Simulation summary

## silicon(IV) sulfide (P63/mmc)
PBE+D3(BJ) results
cell volume per atom: 17 A^3/atom
lab value: SiS2 (I-42d): volume = 21.34 Å³/atom (diffraction)